{"compound": "AlAs", "method": "SevenNet-0 (machine-learned potential)", "remark": "without LO-TO splitting", "top zone-centre optical mode [cm-1]": 289, "observed": "highest zone-centre phonon = 363 cm⁻¹ (zinc blende, Raman)"}
{"compound": "rutile SnO2", "space_group": "P42/mnm", "system": "+1.5% biaxial strain in the (001) plane", "method": "PBEsol", "remark": "without LO-TO splitting", "top zone-centre optical mode [cm-1]": 709, "observed": "unstrained SnO2 (rutile (cassiterite), P42/mnm): highest zone-centre phonon = 773 cm⁻¹ (Raman)"}